1. hexagonal La2O3, uniaxial strain ε = -1% along [0001]: DFT-PBE (remark: without LO-TO splitting) ω_max(Γ) 429 1/cm; vs lab value: unstrained La2O3 (P-3m1): highest zone-centre phonon 408 cm⁻¹ (single crystal, Raman spectroscopy)
2. Ag2CuSn (P3m1): PET-OMat-S (machine-learned potential) (remark: without LO-TO splitting) ω_max(Γ) 180 1/cm
3. RuSi2 (Fm-3m): vdW-DF-cx (remark: without LO-TO splitting) ω_max(Γ) 267 1/cm
4. SrBF4I (F-43m): DFT-PBE (remark: without LO-TO splitting) ω_max(Γ) 987 1/cm
5. trigonal Te (P3121), +2.4% uniaxial strain along [1-100], other dimensions held: DFT-PBE (remark: without LO-TO splitting) ω_max(Γ) 132 1/cm; vs lab value: unstrained Te (P3221): highest zone-centre phonon 141 cm⁻¹ (Raman at room temperature)
6. Ga2PAs (P3m1), -3% biaxial strain parallel to (10-10): DFT-PBEsol (remark: without LO-TO splitting) ω_max(Γ) 374 1/cm
7. LiTi3S6 (P-3m1): GFN1-xTB (tight binding) (remark: doubtful: it relaxed to a cell whose proportions differ from the given one's by over 8%; without LO-TO splitting) ω_max(Γ) 421 1/cm
8. MoSeTe (P-6m2), -2% biaxial strain in the (0001) plane: DFT (LDA) (remark: without LO-TO splitting) ω_max(Γ) 343 1/cm
9. GeSb2S4 (R3m): vdW-DF-C09 (remark: without LO-TO splitting) ω_max(Γ) 295 1/cm
10. MgPb4Se2Te3 (I-4m2): PET-MAD-S 1.6 (machine-learned potential) (remark: without LO-TO splitting) ω_max(Γ) 254 1/cm
11. MgZnO2 (Cmmm), -0.8% biaxial strain parallel to (001): DFT-r2SCAN (remark: without LO-TO splitting) ω_max(Γ) 604 1/cm
12. MoS2, sheet: DFT-PBE (remark: without LO-TO splitting) ω_max(Γ) 458 1/cm
13. TiTa (Cmmm), +1% biaxial strain in the (001) plane: SevenNet-0 (machine-learned potential) (remark: without LO-TO splitting) ω_max(Γ) 137 1/cm
14. delafossite LuAgO2, uniaxial [11-20] strain of +1.5%, laterally clamped: PET-OMat-S (machine-learned potential) (remark: without LO-TO splitting) ω_max(Γ) 590 1/cm
15. In5Sb3As2 (I-4m2): DFT-PBEsol (remark: without LO-TO splitting) ω_max(Γ) 207 1/cm
16. La4N2O3 (Pnnm): MACE-MPA-0+D3(BJ) (machine-learned potential) (remark: without LO-TO splitting) ω_max(Γ) 514 1/cm
17. MgInGaO4 (Imma): DFT-PBEsol (remark: without LO-TO splitting) ω_max(Γ) 628 1/cm
18. GaP (R-3m): r2SCAN+D4 (remark: without LO-TO splitting) ω_max(Γ) 472 1/cm; vs lab value: GaP (F-43m): highest zone-centre phonon 366 cm⁻¹ (300 K, infrared reflectivity)
19. PbCdI4 (P3m1): PET-OMAD-S+D3(BJ) (machine-learned potential) (remark: without LO-TO splitting) ω_max(Γ) 141 1/cm
20. wurtzite InSb: DFT-PBE (remark: without LO-TO splitting) ω_max(Γ) 165 1/cm; vs lab value: InSb (zinc blende, F-43m): highest zone-centre phonon 180 cm⁻¹ (Raman spectroscopy)
21. Th3Ge2 (P4/mbm), -2.25% biaxial strain in (001), no Poisson relaxation: DFT-r2SCAN (remark: without LO-TO splitting) ω_max(Γ) 202 1/cm
22. SnGe (P6_3mc), +1.2% biaxial strain parallel to (11-20): GFN1-xTB (tight binding) (remark: without LO-TO splitting) ω_max(Γ) 233 1/cm
23. SrPbSe2 (R-3m): MACE-MPA-0 (machine-learned potential) (remark: without LO-TO splitting) ω_max(Γ) 139 1/cm
24. Ga5BP6 (Cm): DFT-PBEsol (remark: without LO-TO splitting) ω_max(Γ) 620 1/cm
25. Al3SbAs2 (I-4m2): r2SCAN+rVV10 (remark: without LO-TO splitting) ω_max(Γ) 376 1/cm
26. Cd2AsBr (P3m1), +1% biaxial strain in the (0001) plane, other dimensions held: DFT-PBEsol (remark: without LO-TO splitting) ω_max(Γ) 203 1/cm
27. Cd2ZnTe3 (Imm2): DFT-PBE (remark: without LO-TO splitting) ω_max(Γ) 196 1/cm
28. rock salt ZrN: rVV10 (remark: without LO-TO splitting) ω_max(Γ) 466 1/cm
29. Ca2In2O5 (Ima2): SevenNet-l3i5 (machine-learned potential) (remark: without LO-TO splitting) ω_max(Γ) 632 1/cm
30. V2GeO (Cmmm): DFT-PBEsol (remark: without LO-TO splitting) ω_max(Γ) 602 1/cm
31. cubic ReO3 (Pm-3m): DFT-r2SCAN (remark: without LO-TO splitting) ω_max(Γ) 689 1/cm
32. AgAl (Pmmn), +1.2% biaxial strain parallel to (010): EAM (force field) (remark: doubtful: it relaxed to a cell whose proportions differ from the given one's by over 8%; without LO-TO splitting) ω_max(Γ) 257 1/cm